First-principles data

the Nb2TcRhAs2(210) surface in P21/m, no. 11 was studied in PET-MAD (on structures that it relaxed, not DFT), where its activation energy for dissociative chemisorption of N2(g) (ML potential energies and geometries) equals 0.00 eV and its MLIP activation barrier Ea for dissociation of adsorbed N2 at MLIP-optimized geometries equals 0.85 eV.

Within RPBE, the (101) surface of BaLaGe in Pnma is found to have a RPBE activation energy for NH3 dissociation from the gas phase of 0.28 eV, a RPBE energy barrier for NH3 dissociation from the molecularly adsorbed state of 0.78 eV, a NH3 dissociation TS energy (RPBE) of 0.28 eV, a ΔE_ads of undissociated NH3 at the RPBE level of -0.50 eV and an E_ads(dissociated NH3, adjacent fragments, RPBE) of -1.99 eV.

GaP (dopant: Mg, dopant density: 1.2×10¹⁵/cm³, applied strain: +0.43%) was studied in VASP (r2SCAN), where its binding energy Eb equals 46.3 meV, its ⟨r²⟩^(1/2) equals 2.44 nm and its impurity freeze-out temperature equals 84.4 K.

Within r²SCAN, Gd2RuPd in Amm2, no. 38 is found to have an E_form of -0.49 eV atom⁻¹.

Be3HCO3(OH) in Pm, no. 6 was studied in r²SCAN, where its energy relative to competing phases equals 89 meV per atom.

Within our DFT code (PBE), platinum on the (0001) face of ruthenium (temperature 250 °C, pressure 100 Pa) is found to have an E_exch with layer 2 (minimum) of 0.61 eV, an Ea(O + H) of 0.67 eV, an Ea(OH + H) of 0.28 eV and a log10 of the surface cleaning time in seconds of -4.76.

Within r2SCAN+rVV10, thenardite-type Cd2SiO4 is found to have a magnetization M of 0.00 μB/atom.

Within r²SCAN, SrSn3S4 in Cmc21 is found to have a magnetization M of 0.00 μB/atom.

Within DFT-LDA, RhCuZn2 in P4/mmm, no. 123 is found to have an E_form of -0.34 eV atom⁻¹.

Within r2SCAN+rVV10, LiNbO3-type MgSnO3 is found to have a theoretical Eg (direct) of 3.33 eV.

Sc3AlO6 in R-3 was studied in r²SCAN, where its E_form equals -3.72 eV atom⁻¹.

MgAuSb in P4/nmm, no. 129 was studied in r2SCAN+rVV10, where its E_form equals -0.28 eV atom⁻¹.

Within VASP (PBE+U), carbon in GaN is found to have a transition level referenced to the VBM of 0.8810 eV, a barrier to non-radiative hole capture of 0.205 eV, a log₁₀ of the hole capture coefficient Cp of -6.81 cm³/s and a temperature position of the DLTS peak of 402 K.

Within r2SCAN+rVV10, ThNH in F-43m, no. 216 is found to have a theoretical density of 9.43 g/cm3, an energy relative to competing phases of -120 meV per atom and an E_coh of 5.99 eV atom⁻¹.

Within r2SCAN+rVV10, ZnTiSb2O6 in R3 is found to have an E_form of -2.02 eV atom⁻¹.

Within r²SCAN, YbNi2B2C in I4/mmm, no. 139 is found to have a magnetization M of 0.00 μB/atom.

Within r²SCAN, MoB2P4 in P3m1, no. 156 is found to have a theoretical energy gap of 0.86 eV.

Within r2SCAN+rVV10, the NbRh(112) surface in P4/mmm, no. 123 is found to have an E_surf of 2.84 J/m^2.

Within HSE, Tl3CdCl5 in I4/mcm is found to have a theoretical energy gap of 3.51 eV.

Within our DFT code (PBEsol), Cu: the Cu(111) surface with 1 F and 2 S added, structure 967d62 is found to have an energy relative to the starting structure of -0.16 eV.

SrCa2Pd in Cmcm, no. 63 was studied in BEEF-vdW, where its volume per atom equals 34.7 Å3/atom.

the Ta4N5(130) surface in I4/m, no. 87 was studied in r2SCAN+rVV10, where its work function Φ equals 3.20 eV.

Within r²SCAN, the Ac3PtGe2(100) surface in Pnma, no. 62 is found to have an E_surf of 0.86 J/m^2.

HF with trifluoroacetic acid, 200 °C, 3000 Pa was studied in our DFT code (PBE-D3) (remark: the pressure is the additive's, beside 1,000 Pa of HF), where its additive-assisted transition-state energy on nitride equals -0.64 eV, its fraction of the nitride etch rate due to the additive equals 0.96, its log10 of the nitride etching rate in nm min⁻¹ equals 0.76 and its base-10 logarithm of the selectivity for nitride equals 5.14.

In experiments on MoB2 (P6/mmm), the volume is 8.27 Å³/atom (diffraction). rhombohedral MoB2 was studied in r²SCAN, where its volume per atom equals 9.1 Å3/atom.

Within VASP (PBEsol with hybrid band edges), silicon containing 10^18.5 boron atoms per cm³ and grown at 1200 °C (remark: in holes, at the solubility limit) is found to have a base-10 logarithm of the doping limit per cm³ of 19.95.

Within r2SCAN+rVV10, InZrF7 in P21, no. 4 is found to have a volume per atom of 13.7 Å3/atom.

HfZrSb in I4/mmm, no. 139 was studied in r²SCAN, where its theoretical density equals 9.71 g/cm3, its E_coh equals 5.52 eV atom⁻¹ and its D(EF) equals 0.566 per eV per atom.

SrCa2YNi8 in R3m was studied in r²SCAN, where its theoretical density equals 6.52 g/cm3, its energy relative to competing phases equals 72 meV per atom, its E_coh equals 4.07 eV atom⁻¹ and its D(EF) equals 0.96 per eV per atom.

Neutral V_O in AcGaO3 in R-3c, no. 167 was studied in r²SCAN, where its total magnetic moment difference (cell with one vacancy minus perfect cell) equals 0.00 μ_B.

Experimentally, Mg3Si2O5(OH)4 (serpentine) has a formation enthalpy of -1018.8 kcal/mol (single crystal, 298 K). lizardite (Mg3Si2O5(OH)4) in P31m, no. 157 was studied in r²SCAN, where its E_form equals -2.43 eV atom⁻¹.

Within our DFT code (PBEsol), HfO2: polar orthorhombic HfO2 with 1 Al and 3 H added, and 1 Hf removed, structure 67ee1a is found to have an energy relative to the starting structure of -0.41 eV.